LiZnScO3 in Pnma by r2SCAN+rVV10 => mass density 4.69 g/cm³, energy above the convex hull of competing phases 45 meV atom⁻¹, atomisation energy per atom 5.37 eV/atom
Ga2Zn3IrNi6 in P1, no. 1, (001) surface, no spin by r2SCAN => surface energy per unit area 1.63 J/m2
Ga2S3 in P-31m, no. 162 by HSE06 => calculated E_g^dir 2.34 eV; vs observed: Ga2S3 (Cc): band gap 2.8 eV
Sn2CoLi3O8 in P-1, no. 2 by HSE06 => calculated energy gap 1.53 eV
Pt3Pd4Ni2 in I4mm, no. 107 by r2SCAN => absolute value of the spin polarization at E_F 49 %, energy advantage of parallel spin alignment over the best alternative arrangement 6 meV per magnetic atom
V3Ca5O13 in P-6, no. 174 by r2SCAN => formation energy -3.03 eV/atom
Ni3P in Pnma, no. 62, (110) surface, no spin by r2SCAN+rVV10 => work function 5.00 eV
CaLu2ZrTe6 in Fdd2 by r2SCAN+rVV10 => net magnetic moment μ 0.00 μB/atom
Mo7Mg3O24 in P-1, no. 2 by r2SCAN+U => net magnetic moment μ 0.00 μB/atom
double perovskite IrMgLa2O6 by r2SCAN => average volume per atom 12.4 A^3/atom
AlHg2Br2Cl3 in P21, no. 4 by r2SCAN+rVV10 => average volume per atom 29.0 A^3/atom
ThAgTlS3 in Cmcm, no. 63 by r2SCAN => shear modulus of elasticity 17 GPa, Young's modulus E 44 GPa
Tl3AsO4 in P63, no. 173 by HSEsol => formation energy -1.08 eV/atom
Ti4SiN2 in Cmcm, no. 63, (023) surface by r2SCAN => work function 3.56 eV
Al2F7 in I-4m2, no. 119 by r2SCAN => formation energy -3.44 eV/atom
TiAl3Ga5O14 in P1, no. 1, (102) surface by PBEsol => surface energy per unit area 1.35 J/m2
Sr2NbO4 in I4/mmm by r2SCAN+rVV10 => shear modulus of elasticity 71 GPa, Young's modulus E 183 GPa
AlV16Si14As17 in Cmm2, no. 35 by r2SCAN => incompressibility 155 GPa
FeLuO3 orthoferrite by r2SCAN => max. atomic moment 3.80 μ_B, volume magnetization μ_0M 0.00 T, energy advantage of parallel spin alignment over the best alternative arrangement -272 meV per magnetic atom; vs observed: saturation magnetisation 0.0119 T (orthoferrite, weak net moment); FeLuO3 (P63cm): ordered moment 2.84 μB (for Fe, at 6 K, by neutron diffraction, on a bulk sol-gel sample)
GaCo11 in P-3m1, no. 164, double counting: fixed, kelvin: 600 by r2SCAN+DMFT at 600 K with a fixed double counting, paramagnetic => E_g (DMFT, paramagnetic) 0.0 eV
CrMn2SbO6 in R32, no. 155 by r2SCAN+U => max. atomic moment 4.07 μ_B, volume magnetization μ_0M 0.00 T, energy advantage of parallel spin alignment over the best alternative arrangement -43 meV per magnetic atom; vs observed: CrMn2SbO6 (P21/c): ordered moment 4.8 μB (for Mn, 2 K, neutron powder diffraction)
Al4Pd3 in R-3m, no. 166 by r2SCAN => net magnetic moment μ 0.00 μB/atom
MoBeO4 in I-4, no. 82 by r2SCANh => net magnetic moment μ 0.00 μB/atom
Al3CdLiAs4 in P-43m, no. 215, neutral vacant cadmium site (Va_Cd), Cd-rich by r2SCAN+rVV10 => E_form 2.81 eV